Calculated properties

Q: What does SevenNet-l3i5 (machine-learned potential) give for rhombohedral Al5 In1 N6 (R3)?
A: The volume per atom is 11 A^3/atom.

Q: What does PET-OMat-S (machine-learned potential) give for hexagonal Ir1 Mg3 (P63/mmc) ((0001) in-plane biaxial strain of +1.5%)?
A: The volume per atom is 19 A^3/atom.
Experiment gives unstrained Ir1 Mg3 (P63/mmc) a volume of 18.43 Å³/atom (diffraction).

Task: estimate the PBE+D3(BJ) result for cubic LaAlO3 (Pm-3m) (-0.5% biaxial strain in the (001) plane).
Answer: theoretical electronic band gap 3.4 eV
Experimentally, unstrained LaAlO3 (R-3c) has a band gap of 5.6 eV (single crystal, optical measurement).

Task: estimate the HSE06@PBE result for a two-dimensional structure of Cl2 Pb1.
Answer: electron affinity (EA) 4.1 eV

Task: estimate the WC result for orthorhombic ordered Sc0.8Al0.2N (Immm) ((001) in-plane biaxial strain of +3%).
Answer: elastic strain energy 28.53 meV per atom and mean in-plane stress σ∥ (positive = tensile) 13.55 GPa

Task: estimate the r²SCAN+rVV10 result for rhombohedral Br3 Cl3 Na2 Te1 (R3m).
Answer: average electron effective mass 0.46 mₑ

Q: What does DFT-PBE give for rhombohedral Al1 In1 O3 (R-3c)?
A: The average electron effective mass is 0.27 mₑ.

Task: estimate the DFT-PBEsol result for a sheet of TiSSe.
Answer: mean NN distance 2.441 angstrom, vertical distance between the top and bottom atoms 2.967 angstrom, a 3.413 angstrom and average Ti-site bond length (6 nearest neighbors) 2.469 angstrom

Q: What does DFT-PBE give for CsCl-type AgZn (uniaxial strain ε = -0.5% along [111])?
A: The DOS near EF (about ±0.2 eV) is 0.250 states/eV per atom, the average Fermi velocity is 14.03 10⁵ m/s, the elastic strain energy is 0.123 meV per atom and the longitudinal stress in uniaxial tension (+) or compression (−) is -0.481 GPa.

Q: What does PET-OMat-S (machine-learned potential) give for trigonal ordered Hg0.5Zn0.5S (P3m1) (remark: without LO-TO splitting)?
A: The maximum zone-center phonon frequency (no LO-TO splitting) is 308 cm⁻¹.

Q: What does PBE0+D3(BJ) give for TiSn2Si3O12 (P2) (+2% biaxial strain in the (100) plane)?
A: The theoretical electronic band gap is 6.0 eV.

Q: What does DFT-PBEsol give for rhombohedral ordered GaAs0.75Sb0.25 (R3m) ((0001) in-plane biaxial strain of -0.8%)?
A: The elastic strain energy is 1.557 meV per atom and the mean in-plane stress σ∥ (positive = tensile) is -1.170 GPa.